MS2 run on HfZrTi2Se8, isolated sheet, +1% in-plane uniaxial strain perpendicular to the shortest lattice vector, other dimensions fixed finished: IP = 5.56 eV
GGA-PBEsol run on BaCaPb (Pnma), -1.5% biaxial strain in the (100) plane finished: strain energy per atom = 3.222 meV atom⁻¹, mean in-plane stress (negative in compression) = -0.866 GPa
r²SCAN run on CsBiCl6 (R-3m) finished: enthalpy of formation = -1.11 eV atom⁻¹
HSE run on WAlO4 (Cmmm), -0.75% biaxial strain parallel to (001) finished: DOS within ~0.2 eV of EF = 0.057 states/eV per atom, strain energy per atom = 1.945 meV atom⁻¹, mean in-plane stress (negative in compression) = -4.161 GPa
HSEsol run on Ge2TeS3 (C2) finished: calculated electronic band gap = 2.53 eV
SevenNet-l3i5 (machine-learned potential) run on Y4NO3 (Pm-3m) (remark: without LO-TO splitting) finished: highest phonon wavenumber at q = 0 (without LO–TO splitting) = 374 1/cm
r²SCAN run on PAuF6 (Fm-3m) finished: calculated electronic band gap = 1.76 eV
HSE run on MnTiVS4 (Cm) finished: net magnetization = 0.43 Bohr magnetons per atom
GGA-PBEsol run on orthorhombic BaSi2 (Pnma) finished: hole conductivity effective mass (directional harmonic mean) = 0.452 mₑ
r²SCAN-L run on Sn2Si4C5Ge (Pmm2), under 10 GPa pressure finished: DOS within ~0.4 eV of EF = 0.081 states/eV per atom
PET-OMat-S (machine-learned potential) run on ZnIn3AsTe4 (P1), P1 chemical order, 39% hetero-pairs finished: enthalpy of formation = -0.35 eV atom⁻¹
r²SCAN run on BaOsF6 (R-3m) (remark: doubtful) finished: CBM effective mass = 7.13 mₑ
rev-vdW-DF2 run on VClBr3 (Pmn2_1), under 1 GPa pressure finished: net magnetization = 0.20 Bohr magnetons per atom
BEEF-vdW run on La10Ag8ZnCu (I4/mmm) finished: DOS within ~0.4 eV of EF = 1.169 states/eV per atom
r²SCAN run on SiO2 (Ia-3d), -0.75% biaxial strain parallel to (111) (remark: without LO-TO splitting) finished: highest phonon wavenumber at q = 0 (without LO–TO splitting) = 1227 1/cm [measured: unstrained SiO2 (P42/mnm): highest zone-centre phonon 966.2 cm⁻¹ (Raman)]
B3LYP run on MgHg2ZnTe4 (Pmm2), [001] axis strained uniaxially by -2% finished: calculated Eg (direct) = 1.431 eV